With PBEsol, we obtain for SnGe2SiO8 in Cmmm (under uniaxial strain of -1% in the [100] direction) a lowest optical phonon frequency at Γ (imaginary shown as negative) of 145.8 1/cm, an average high-frequency dielectric constant of 4.223 and a directionally averaged long-wavelength refractive index of 2.055.

With PBEsol, we obtain for ordered Ga0.5Al1.5O3 in Cm a m_h* (harmonic average over directions) of 4.000 m0.

Calculations on Co2Ti2NiCuAl6 in Pmm2 with MACE-MPA-0 (machine-learned potential) yield a lowest optical phonon frequency at Γ (imaginary shown as negative) of 81.51 1/cm.

Calculations on GeSiCSn in Pmm2 (at 4 gigapascals) with PBE+D3 yield an electronic density of states near the Fermi level (within about 0.2 eV) of 0.260 states/eV per atom and a ⟨v_F⟩ of 8.727 10⁵ m/s.

With PBEsol, we obtain for SrCdF4 in R-3m an isotropic shear modulus μ (Hill approximation) of 29.90 GPa, a Young's modulus E in the Hill approximation of 80.63 GPa, a C11 of 122.4 GPa, a C12 of 69.55 GPa and a C13 of 71.16 GPa.

Calculations on Fe7Co4Ni3 in Pm with PBEsol yield a cell length a of 5.596 Å, a unit-cell parameter b of 3.444 Å, a unit-cell parameter c of 7.927 Å, a crystallographic density D_x of 8.814 g cm⁻³, an average distance from each atom to its closest neighbor of 2.461 Å and an angle β between the conventional lattice vectors a and c of 98.12 °.

Calculations on Ti4HfCN4 in R3m (-1.5% biaxial strain in the (0001) plane) with PBEsol yield a volume per atom of 9.7 Å^3/atom.

With r2SCAN, we obtain for BaCaTi2O6 in Fm-3m a volume per atom of 12.1 Å^3/atom.

With PBE, we obtain for MnCoNi in P3m1 (remark: doubtful) an electronic density of states near the Fermi level (within about 0.2 eV) of 1.673 states/eV per atom and a ⟨v_F⟩ of 2.540 10⁵ m/s.

Calculations on AgCrMn3O8 in C2/m with PBEsol yield a crystallographic density D_x of 4.754 g cm⁻³, an average distance from each atom to its closest neighbor of 1.934 Å, a cell length a of 9.754 Å, a unit-cell parameter b of 5.713 Å, a unit-cell parameter c of 5.712 Å and an angle β between the conventional lattice vectors a and c of 96.60 °.

With PBEsol, we obtain for ordered Mg0.5Hg0.5Te5 in C2/m a volume per atom of 31.7 Å^3/atom.

With r2SCAN, we obtain for ordered Zr0.75Hf0.25O2 in Amm2 a m_e* of 0.87 m0.

With WC, we obtain for B1 KCl a volume per atom of 30.3 Å^3/atom. Experiment gives it a volume of 31.15 Å³/atom (diffraction).

Calculations on CrFeAlSb in P2_1 (under uniaxial strain of +1% in the [001] direction) with PBE yield a volume per atom of 15.4 Å^3/atom.

With MACE-MPA-0 (machine-learned potential), we obtain for InBPAs in Pm a bulk modulus B of 71 GPa.

With PW91, we obtain for ScAgF4 in R-3m (remark: doubtful: it includes the strain energy of another functional's geometry) a formation energy from the elements of -2.92 eV/atom.